r2SCAN+rVV10 run on Rb3NbS4 in Pnma, #62 finished: enthalpy of formation = -1.47 eV atom⁻¹
HSE run on YAm5N6 in C2/m, #12 finished: calculated bandgap E_g for a single spin orientation = 1.96 eV
r²SCAN run on Mg5Zr in C2/m finished: real part of the dielectric constant at a wavelength of 633 nm = -11, imaginary permittivity ε″ at 633 nm = 24
r²SCAN run on YCu2Sb2 in Cmcm finished: enthalpy of formation = -0.53 eV atom⁻¹
r2SCAN with spin–orbit coupling run on TiNi7 in P-6m2, #187 finished: orbital moment μ_L of Ti for spins parallel to the c axis = -0.005 Bohr magnetons, μ_orb of Ti (spins ∥ a) = -0.006 Bohr magnetons
r²SCAN run on Sr2As6O11 in P1 finished: electron density-of-states effective mass = 3.4 m0, effective density of states in the conduction band at 300 K = 1.6e+20 cm^-3, energy separation between the two lowest conduction bands = 0.48 eV, m_h* = 3.4 m0, hole density-of-states effective mass = 3.0 m0, valence-band effective DOS at 300 K = 1.3e+20 cm^-3
r²SCAN run on LaRhPt2 in R-3m, #166 finished: perceptual lightness L* = 82, a* value = 1, b* = 3, CIELAB chroma C* = 3
r²SCAN run on Y2Cu2Zn15 in R-3m, #166 finished: ⟨q_Bader⟩(Y) = 1.64 e, ⟨q_Bader⟩(Cu) = -0.25 e, ⟨q_Bader⟩(Zn) = -0.19 e
r2SCAN+rVV10 run on Ag2Pt(NH3)4(C2O4)2 in P21/c finished: Ag-site V_zz = -25.3 ×10²¹ V/m², η_Q(Ag) = 0.11
r²SCAN run on YSc2Ni4Si4 in Immm, #71 finished: Fermi-level DOS projected onto Y 4d orbitals (per eV per Y atom) = 0.61, Fermi-level DOS projected onto Sc 3d orbitals (per eV per Sc atom) = 0.42, Fermi-level DOS projected onto Ni 3d orbitals (per eV per Ni atom) = 0.37, Fermi-level DOS projected onto Si 3p orbitals (per eV per Si atom) = 0.24
r2SCAN shifted to the HSE06 gap run on Ba2LuAuO6 in Fm-3m, #225 finished: direct absorption onset at α = 10 μm⁻¹ = 3.41 eV, direct-transition absorption coefficient α(589 nm) = 0.00 per μm, ideal solar cell efficiency η (thickness L = 0.5 μm, direct absorption) = 2.4 %
r2SCAN+rVV10 run on Sr2BiF in Cmce, #64 finished: energy above the convex hull = 99 meV per atom, atomisation energy per atom = 4.06 eV atom⁻¹, ρ = 5.49 g cm⁻³, formation energy with SOC = -2.211 eV atom⁻¹
r²SCAN run on NaTa3N5 in Cmcm, #63 finished: ρ = 9.98 g cm⁻³
r2SCAN+rVV10 run on C4H5O3F3 in P-1, #2 finished: mean atomic volume = 9.3 Å³ per atom; vs experiment: volume 9.98 Å³/atom (100 K, diffraction)
r²SCAN run on Ba8Pd3Pt2 in C2/m, #12 finished: Fermi-level DOS projected onto Ba 5d orbitals (per eV per Ba atom) = 0.52, Fermi-level DOS projected onto Pd 4d orbitals (per eV per Pd atom) = 0.030, Fermi-level DOS projected onto Pt 5d orbitals (per eV per Pt atom) = 0.034
r2SCAN+rVV10 run on K3PrDy2S6 in C2/m, #12 finished: mean atomic volume = 26.2 Å³ per atom
r²SCAN run on CsLiCdF4 in P21/m finished: ΔE(VB1–VB2) = 0.00 eV
r²SCAN run on La2Pd4AlSi3 in P-4m2, #115 finished: ⟨q_Bader⟩(La) = 1.59 e, ⟨q_Bader⟩(Pd) = -1.24 e, ⟨q_Bader⟩(Al) = 1.56 e, ⟨q_Bader⟩(Si) = 0.07 e
r2SCAN+U run on BaBe2MnCl8 in R-3, #148 finished: site-projected magnetic moment of Mn = 4.52 Bohr magnetons
r²SCAN run on Y3Pd4Sn in Pm, #6 finished: R at λ = 450 nm = 43 %, R at λ = 550 nm = 50 %, R at λ = 633 nm = 55 %, R at λ = 650 nm = 55 %
r2SCAN+rVV10 run on C11H9F3N2O3 in P-1, #2 finished: average Bader volume of C = 8.8 Å^3, average Bader volume of H = 5.9 Å^3, average Bader volume of O = 15.8 Å^3, average Bader volume of N = 11.5 Å^3, average Bader volume of F = 15.3 Å^3
r²SCAN run on Y3Rh2Zn9 in Immm, #71 finished: enthalpy of formation = -0.49 eV atom⁻¹
r²SCAN run on Ag5Au in P4/mmm, #123 finished: mean atomic volume = 17.3 Å³ per atom
r²SCAN run on Sc4Co2CuGa in R-3m, #166 finished: reflectance trough wavelength = 410 nm, reflectance R(λ_dip) = 40 %